Ba₃Th₂₀P₂₄ (P3̄m1) by DFT (r2SCAN) → mean atomic volume 27 A^3/atom
Ti₃Si₂ (P4/mbm), (111) face by DFT (r2SCAN) → surface energy γ 2.3 J m-2
Ca4La8Te15 (R3m), no spin by r2SCAN+rVV10 → formation energy from the elements -1.7 eV/atom
InO(OH) (Pmn21) by HSE06+D3 → mean atomic volume 10 A^3/atom [experimental value: volume = 9.80 Å³/atom (diffraction)]
Pt8Sb (I4/mmm) by DFT (r2SCAN) → formation energy from the elements -0.1 eV/atom
Ti3SiO (Cmcm), (010) surface by DFT (r2SCAN) → surface energy γ 2.0 J m-2
NbNi₆IrPt₃ZnAl₈ (Imm2) by DFT (PBEsol) → theoretical density 9.72 g/cm3, energy above the lowest-energy combination of other phases 56 meV/atom, density of states at the Fermi energy 0.48 per eV per atom
ScIn₂F₇ (Cm), (100) face by DFT (r2SCAN) → surface energy γ 0.3 J m-2
Ac6N5F (C2/m) by DFT (PBEsol) → mean atomic volume 20 A^3/atom
LiBe₂GaSe₄ (I4̄), (102) face by DFT (r2SCAN) → surface energy γ 0.5 J m-2
chalcopyrite InAlAs₂ by HSE06 with spin-orbit coupling → calculated energy band gap 1.5 eV
MnTi₂₃O₄₈ (Cm) by r2SCAN+U → formation energy from the elements -3.2 eV/atom
FePt (I4₁/amd) by DFT (r2SCAN) → calculated energy band gap 0.0 eV [experimental value: FePt (P4/mmm): band gap = 0 eV (metallic, no gap)]
Na2Mg2NiAl22Ti2O41 (C2/m) by DFT (r2SCAN) → total magnetic moment per atom 0.0 μB per atom
Zn₂Ga₄Se₅S₃ (P2₁) by r2SCAN+rVV10 → theoretical density 4.77 g/cm3, energy above the lowest-energy combination of other phases 15 meV/atom, cohesive energy per atom 3.53 eV/atom
Ba₃GeI₂ (C2/m) by r2SCAN+rVV10 → mean atomic volume 43 A^3/atom [experimental value: Ba3GeI2 (Fddd): volume = 43.70 Å³/atom (diffraction)]
LiSiAsTe (Pca2₁) by DFT (r2SCAN) → shear modulus 14 GPa, elastic modulus 36 GPa
MoIrPt₂ (C2/m) by DFT (r2SCAN) → shear modulus 150 GPa, elastic modulus 386 GPa
Na15Sc7Ir8O30 (C2/m) by hybrid DFT (HSE06) → mean atomic volume 11 A^3/atom
L12 HfRh₃ by DFT (r2SCAN) → mean atomic volume 15 A^3/atom [experimental value: volume = 14.96 Å³/atom (diffraction)]
VPtB₃ (Cmcm), (151) face by DFT (PBEsol) → surface energy γ 1.6 J m-2
NaSr6O6(O2) (P21/m) by DFT (r2SCAN) → mean atomic volume 16 A^3/atom
Zr2CS2 (P-3m1), (0001) surface, slab: large by RPBE → adsorption energy of atomic hydrogen at the GGA-RPBE level 0.17 eV, OH adsorption energy (RPBE) 1.53 eV, RPBE adsorption energy of H relative to that of OH -1.37 eV
KTmZrSe4 (P-1) by r2SCAN+rVV10 (remark: 4f moments left out) → total magnetic moment per atom 0.0 μB per atom
SrNiIrGaGe (P4/nmm), (001) face by DFT (r2SCAN) (remark: on the Sr side of (001), C next to Sr, H to Ir and Sr) → DFT-r2SCAN reaction barrier for CH₄ dissociation starting from the free molecule and clean surface 0.78 eV, r2SCAN activation energy for dissociation of adsorbed CH₄ 0.87 eV, TS energy for CH₄ bond scission calculated with the r2SCAN meta-GGA 0.78 eV
Lu8Zr7N6 (R-3m) by DFT (r2SCAN) → total magnetic moment per atom 0.0 μB per atom
Ta₂WC₃ (P6₃/mmc) by DFT (r2SCAN) → formation energy from the elements -0.4 eV/atom
TiWPd6 (P4/mmm) by DFT (r2SCAN) → shear modulus 89 GPa, elastic modulus 235 GPa
Ba₄LaO₅ (I4) by DFT (r2SCAN) → bulk modulus B_0 75 GPa
La17ScZn18Si18 (P-6m2) by DFT (r2SCAN) → theoretical density 5.63 g/cm3, energy above the lowest-energy combination of other phases 18 meV/atom, cohesive energy per atom 4.06 eV/atom, density of states at the Fermi energy 0.52 per eV per atom
ScFe4P2 (P42/mnm) by DFT (r2SCAN) → maximum atomic magnetic moment μ_max 2.61 Bohr magnetons, magnetisation μ_0M 1.27 T, modulus of the electron spin polarization P(E_F) 44 %, energy by which FM order is favored over the best competing order 36 meV per magnetic atom
Sc₃Hf₂N₄ (C2/m), (201) face by DFT (r2SCAN) → electron work function 3.1 eV